Simulation summary

Experiment gives SnS (Pnma) a shear modulus of 23.1 GPa (at room temperature, from the speeds of sound, on a sintered polycrystal), a Young's modulus of 39.6 GPa (ultrasonic pulse echo) and a Poisson's ratio of 0.37 (ultrasonic pulse echo).
Q: What does LDA give for rock-salt tin monosulfide [Fm-3m]?
A: The shear modulus (Hill average) is 36.63 GPa, the Young's modulus (Hill average) is 92.69 GPa, the elastic constant C11 is 169.7 GPa, the elastic constant C12 is 13.85 GPa, the elastic constant C44 is 20.90 GPa and the Poisson's ratio (Hill average) is 0.265.

Q: What does PBE give for V4Co7Ge6 [Im-3m]?
A: The net magnetic moment is 0.29 μB per atom.